When Nb4Co2Ag (space group Cmmm, orthorhombic) is calculated with PET-OMat-S (machine-learned potential), the atomic volume is 15.8 A^3/atom. When theta-CuGa2 (space group P4/mmm, tetragonal) is calculated with PET-MAD-S 1.6 (machine-learned potential), the atomic volume is 15.2 A^3/atom. Experimentally, it has a volume of 15.59 Å³/atom (diffraction). We ran DFT-r2SCAN on TaMoN (space group Cm, monoclinic) and found that its atomic volume is 12.7 A^3/atom. Experiment gives TaMoN (P4/nmm) a volume of 12.34 Å³/atom (diffraction). When MgSnCoF6 (space group P312, trigonal) is calculated with CHGNet 0.3.0 (machine-learned potential), the atomic volume is 14.3 A^3/atom. We ran DFT-PBEsol on La2AlSi (space group Pmc21, orthorhombic) and found that its atomic volume is 26.3 A^3/atom. We ran DFT-PBEsol on BaZnTiSe4 (space group P4/nbm, tetragonal) and found that its atomic volume is 28.3 A^3/atom. When CdIn2SnAs3P (space group Cm) is calculated with DFT-PBEsol, the atomic volume is 27.4 A^3/atom. When Sc3Ir2Co (space group P-3m1, trigonal) is calculated with DFT-PBEsol, the atomic volume is 15.8 A^3/atom.